AgAuS [C2/c]
functional: r2SCAN50
theoretical VBM–CBM gap: 3.02 eV

CaAuBi [P63mc], +3% biaxial strain in the (0001) plane
functional: MS-PBEl
density of states within about 0.2 eV of the Fermi energy: 0.126 states/eV per atom
strain energy: 17.80 meV per atom
average in-plane normal stress (+ tensile, − compressive): 3.422 GPa

ScAs [Pm-3m], on the lattice of ScSb
functional: GGA-PBEsol
density of states within about 0.2 eV of the Fermi energy: 0.930 states/eV per atom

orthorhombic silver aluminate, ε_[010] = +0.5%, uniaxial
functional: r²SCAN
lattice parameter along the a axis: 5.381 Å
b-axis length: 7.003 Å
lattice parameter c: 5.409 Å
theoretical density: 5.436 g/cm³
average nearest-neighbour interatomic distance: 1.906 Å
minimum first-shell distance around Al: 1.755 Å
expt.: AgAlO2 (Pna21): a = 5.431, b = 6.98, c = 5.375 Å (diffraction, on the paper's own axes)

HfTa2VO8 [C222], at 12 GPa
functional: r²SCAN
density of states within about 0.4 eV of the Fermi energy: 0.231 states/eV per atom
spin polarization near the Fermi level: 78.38 %
highest spin magnetic moment among all atomic sites: 2.293 Bohr magnetons

Ca2YO3 [P-3m1]
functional: TM
density of states within about 0.2 eV of the Fermi energy: 0.177 states/eV per atom

Ge2Si [P-62m]
functional: MS-B86bl
formation energy: 0.41 eV/atom

LiCd2InSe4 [I-42m], -1.5% biaxial strain parallel to (001)
functional: PBE0
theoretical VBM–CBM gap: 2.67 eV

ZrW2NbC4 [C2/m], +1.6% biaxial strain parallel to (001)
functional: r²SCAN
lattice parameter along the a axis: 10.60 Å
b-axis length: 3.199 Å
lattice parameter c: 5.475 Å
theoretical density: 10.88 g/cm³
average nearest-neighbour interatomic distance: 2.189 Å
minimum first-shell distance around Nb: 2.246 Å

Y3C2 [R-3m], at 5 GPa
functional: PET-MAD-S 1.6 (machine-learned potential)
mean atomic volume: 19.5 Å^3/atom

germanium diselenide [I-42d], at 6 GPa
functional: GGA-PBEsol
mean atomic volume: 22.1 Å^3/atom

Ti3GeN2 [P63/mmc], -2.25% biaxial strain parallel to (11-20)
functional: GGA-PBEsol
density of states within about 0.4 eV of the Fermi energy: 0.447 states/eV per atom
strain energy: 16.06 meV per atom
average in-plane normal stress (+ tensile, − compressive): -9.974 GPa